rVV10 predicts that tetragonal IrNb (P4/mmm, no. 123) has a volume per atom of 16.7 Å3/atom. In the lab, it shows a volume of 15.66 Å³/atom (diffraction).

optPBE-vdW gives orthorhombic Mo$_{2}$Si$_{8}$TaW (Pmmm, no. 47) a volume per atom of 14.1 Å3/atom.

PBEsol predicts that rhombohedral Ag$_{2}$Br$_{6}$CdSn (R3, no. 146) has a volume per atom of 28.2 Å3/atom.

SevenNet-0 (machine-learned potential) predicts that cubic tetracobalt nitride (Pm$\bar{3}$m, no. 221) (biaxially strained by -1.5% in the (111) plane) has a volume per atom of 10.2 Å3/atom.

MACE-MPA-0 (machine-learned potential) gives trigonal Ga$_{4}$In$_{2}$PSb$_{5}$ (P3m1, no. 156) (biaxially strained by -1.2% in the (11$\bar{2}$0) plane) a volume per atom of 29.8 Å3/atom.

PET-OMAD-S (machine-learned potential) gives triclinic silver(II) sulfate (P$\bar{1}$, no. 2) (biaxially strained by +3% in the (010) plane) a volume per atom of 14.4 Å3/atom.

r2SCAN gives tetragonal Pd$_{3}$Ti$_{4}$W (P4/mmm, no. 123) a volume per atom of 15.7 Å3/atom.

SevenNet-l3i5 (machine-learned potential) gives ZrWCoSi2 (I-4m2) (-3% biaxial strain in the (110) plane) a volume per atom of 15.1 Å3/atom.

SevenNet-l3i5 (machine-learned potential) predicts that tetragonal scandium niobate (I4$_{1}$/a, no. 88) has a volume per atom of 11.4 Å3/atom.

PBEsol predicts that tetragonal La$_{2}$Mg$_{2}$Pd (I4/mmm, no. 139) (biaxially strained by -1.5% in the (001) plane) has a volume per atom of 25.9 Å3/atom.

PET-OMat-S (machine-learned potential) gives orthorhombic Lu$_{2}$Rh$_{2}$Sb (Immm, no. 71) a volume per atom of 20.4 Å3/atom.

r2SCAN predicts that CdSiN2 (I-42d) (-0.75% biaxial strain in the (001) plane) has a volume per atom of 11.8 Å3/atom.

PBEsol gives tetragonal GeTi$_{2}$Zn (P4/mmm, no. 123) a volume per atom of 14.8 Å3/atom.

PBEsol predicts that rhombohedral AuCrSe$_{2}$ (R3m, no. 160) has a volume per atom of 20.1 Å3/atom.

r2SCAN predicts that tetragonal Al$_{3}$Ru$_{2}$ (I4/mmm, no. 139) (uniaxial [100] strain of +2%) has a volume per atom of 13.6 Å3/atom.

SevenNet-l3i5 (machine-learned potential) predicts that NaBi2TaO6 (R3) (-1.5% biaxial strain in the (10-10) plane) has a volume per atom of 14.8 Å3/atom.